Computed values

crystal; symmetry; observed; theory; formation energy per atom [eV atom⁻¹]
YbNaP₂S₆; P1̄; -; r2SCAN meta-GGA; -0.98
α-Zn₂BaAs₂; -; -; AM05; -0.67
A15 GaV₃; Pm3̄n; -; BLYP; -0.10
orthorhombic LuFeO3; Pnma; -; BLYP; -2.49
SnGaKSe₄; I222; -; LAK; -0.82
Re₂C; P6₃/mmc; -; DFT-LDA; -0.12
brucite MgO₂H₂; P3̄m1; formation enthalpy = -924.3 kJ/mol, or -1.916 eV per atom (at 298 K); LAK; -1.91
AlTaNi₂; Fm3̄m; -; r2SCAN+D3; -0.48
CdO; Fm3̄m; formation enthalpy = -259 kJ/mol (298 K); PBE0; -1.05
NiMn; P4/mmm; -; GGA-PBE; -0.15
scheelite-type WPbO₄; -; formation enthalpy = -1121 kJ/mol (298 K, Kubaschewski's thermochemical tables); GGA-PBE; -1.93
cubic VO; -; formation enthalpy = -100 kcal/mol (298 K); vdW-DF2; -1.98